Calculated properties

At the RPBE level, hexagonal La5Ge3 [P63/mcm] shows a net magnetic moment of 0.00 μB per atom.

According to vdW-DF3-opt2, cubic Sc2CdS4 [Fd-3m] has a volume of 22.0 Å³ per atom.

Experiment gives Co3Sn2S2 (R-3m) a = 5.367, c = 13.17 Å (powder XRD). At the vdW-DF2 level, Co3Sn2S2 [R-3m] shows a lattice constant a of 5.634 Å and a lattice constant c of 13.575 Å.

When VNaSi2O6 (C2/c) is measured, a = 9.634, b = 8.741, c = 5.296 Å (on the paper's own axes). At the DFT (PBE) level, monoclinic VNaSi2O6 [C2/c] shows a lattice constant a of 9.783 Å, a lattice constant b of 8.790 Å, a lattice constant c of 5.349 Å and a cell angle β of 106.67 degrees.

Measurements on Ba(N3)2 (P21/m) find a formation enthalpy of -22.3 kJ/mol (monoclinic, 298 K). At the DFT (PBE) level, monoclinic Ba(N3)2 (barium azide) [P21/m] shows a formation energy of -0.16 eV per atom.

According to DFT (r2SCAN), orthorhombic CrSb2 (chromium diantimonide) [Pnnm] has a formation energy of -0.08 eV per atom.

In the lab, KCu3S2 (C2/m) shows a = 14.773, b = 3.946, c = 8.182 Å (single crystal, X-ray diffraction, on the paper's own axes). According to r2SCANh, KCu3S2 [C2/m] has a lattice constant a of 14.607 Å, a lattice constant b of 3.889 Å, a lattice constant c of 8.211 Å and a cell angle β of 113.21 degrees.

Experimentally, YMnO3 (P63cm) has an optical gap of 1.35 eV (powder, absorption edge). According to r2SCAN0, YMnO3 [P63cm] has a calculated least direct gap of 3.75 eV.

When TlAsS2 (P21/c) is measured, the volume is 25.65 Å³/atom (diffraction). According to optB86b-vdW, monoclinic TlAsS2 [P21/c] has a volume of 25.9 Å³ per atom.

According to optB88-vdW, orthorhombic W2BiEuO9 [Pnma] has a calculated band gap of 0.00 eV.

According to optB88-vdW, H-phase AlTi2C (remark: the same as without the splitting, since it is a metal in optB88-vdW) has a highest phonon at Γ with LO-TO splitting of 637 cm⁻¹.

When NaLuS2 (R-3m) is measured, the volume is 21.69 Å³/atom (300 K, diffraction). At the RPBE level, rhombohedral NaLuS2 (sodium lutetium sulfide) [R-3m] shows a volume of 23.0 Å³ per atom.

According to AM05, tetragonal Fe2Ge3 [P-4c2] has a longitudinal speed of sound of 5.97 km/s, a transverse speed of sound of 3.33 km/s and a Debye temperature of 467 K.

According to vdW-DF-cx, hexagonal Be (beryllium) [P63/mmc] (remark: the same as without the splitting, since it has no polar mode) has a highest phonon at Γ with LO-TO splitting of 691 cm⁻¹.

At the DFT (r2SCAN) level, tetragonal PbLi2GeS4 [I-42m] shows a formation energy of -0.95 eV per atom.

In the lab, SnPt (P63/mmc) shows a = 4.1, c = 5.432 Å (niggliite). According to r2SCAN+D4, hexagonal SnPt has a lattice constant a of 4.124 Å and a lattice constant c of 5.463 Å.